Calculated properties

crystal & symmetry & case & lab value & theory & remark & top optical phonon [cm⁻¹] \\
\hline
In$_2$B$_2$AsSb$_3$ & Pmm2 & - & - & GGA-PBEsol & without LO-TO splitting & 505 \\
Ti$_4$Co$_7$Ni & P2/m & at 10 GPa & - & GGA-PBEsol & without LO-TO splitting & 432 \\
Sc$_3$InO & Pmmm & - & - & GGA-PBEsol & without LO-TO splitting & 485 \\
InGa$_2$Al$_3$P$_6$ & P$\bar{4}$m2 & at 1.5 GPa & - & r²SCAN & without LO-TO splitting & 476 \\
Ta$_4$W & R$\bar{3}$m & - & - & PET-OMAD-S (machine-learned potential) & without LO-TO splitting & 169 \\
SbScF$_6$ & R$\bar{3}$ & - & - & GGA-PBEsol & without LO-TO splitting & 578 \\
AuSn$_2$ & R$\bar{3}$m & +1.5% shear strain between [11-20] and [0001] & - & GGA-PBEsol & without LO-TO splitting & 111 \\
SrThBr$_6$ & R$\bar{3}$ & -1% biaxial strain in the (0001) plane & - & GGA-PBEsol & without LO-TO splitting & 187 \\
Hf2N & I41/amd & on the lattice of Ti2N & - & HSE & without LO-TO splitting & 785 \\
TiNbRu & I4mm & - & - & PET-MAD-S 1.6 (machine-learned potential) & without LO-TO splitting & 302 \\
WCo & Pmma & +1.5% biaxial strain in the (001) plane & - & DFT-LDA & without LO-TO splitting & 271 \\
calcium fluoride (CaF$_2$) & Fm$\bar{3}$m & +3% biaxial strain in the (110) plane & unstrained CaF2 (fluorite, Fm-3m): highest zone-centre phonon = 323 cm⁻¹ (single crystal, 300 K, Raman spectroscopy) & r²SCAN & without LO-TO splitting & 322 \\
Sc3As2Se & Immm & - & - & GGA-PBEsol & without LO-TO splitting & 262 \\
magnesium metasilicate post-perovskite & - & +2% uniaxial strain along [010], other dimensions held & unstrained MgSiO3 (R-3): highest zone-centre phonon = 802 cm⁻¹ (powder, 293 K, Raman spectroscopy) & r²SCAN & without LO-TO splitting & 819 \\
PbCdS$_2$ & Amm2 & - & - & rVV10 & without LO-TO splitting & 229 \\
ZrAuGe$_2$ & P4/nmm & - & - & HSE & without LO-TO splitting & 217 \\
NBrCl & P$\bar{1}$ & - & - & r2SCAN+D3(BJ) & without LO-TO splitting & 2404 \\
Sr$_2$IrCu & R3m & - & - & GGA-PBEsol & without LO-TO splitting & 230 \\
RbKLi$_2$Se$_2$ & P4mm & - & - & PET-OMat-S+D3(BJ) (machine-learned potential) & without LO-TO splitting & 367 \\
Rb4AuBr3 & Cmmm & on the lattice of Cs4AuBr3 & - & PET-OMAD-S (machine-learned potential) & without LO-TO splitting & 77 \\
Zn4Te3Se & Amm2 & - & - & r2SCAN+D3(BJ)-ATM & without LO-TO splitting & 207 \\
Sn3S4Se2 & C2/m & -3% uniaxial strain along [010] & - & rVV10 & without LO-TO splitting & 303 \\
PbLaKSeTe2 & Cmcm & on the lattice of PbLaAgSeTe2 & - & r²SCAN & without LO-TO splitting & 225 \\
Zr2Ta2SiGe & Imma & +1% biaxial strain in the (001) plane & - & GGA-PBEsol & without LO-TO splitting & 346 \\
1T-hafnium diselenide & - & - & - & MACE-MPA-0+D3(BJ) (machine-learned potential) & without LO-TO splitting & 212 \\
BaSrMgAs$_2$ & Cmc2$_1$ & at 0.5 GPa & - & GGA-PBEsol & without LO-TO splitting & 275 \\
potassium tellurate (K$_2$TeO$_4$) & I4/mmm & - & - & r2SCAN+D3(BJ) & without LO-TO splitting & 735 \\
PtNi$_3$O$_6$ & R3 & +3% biaxial strain in the (0001) plane, other dimensions held & - & GGA-PBEsol & without LO-TO splitting & 547 \\
Sn$_2$Pb$_2$S$_3$Se & Cm & - & - & SevenNet-l3i5 (machine-learned potential) & without LO-TO splitting & 216 \\
TaIrCu$_2$ & I4/mmm & - & - & PET-MAD-S 1.6 (machine-learned potential) & without LO-TO splitting & 224 \\
Ga$_2$AlP$_2$As & Imm2 & +1% biaxial strain in the (010) plane & - & GGA-PBEsol & without LO-TO splitting & 422 \\
In$_2$B$_2$AsP$_3$ & P3m1 & - & - & HSE & without LO-TO splitting & 855 \\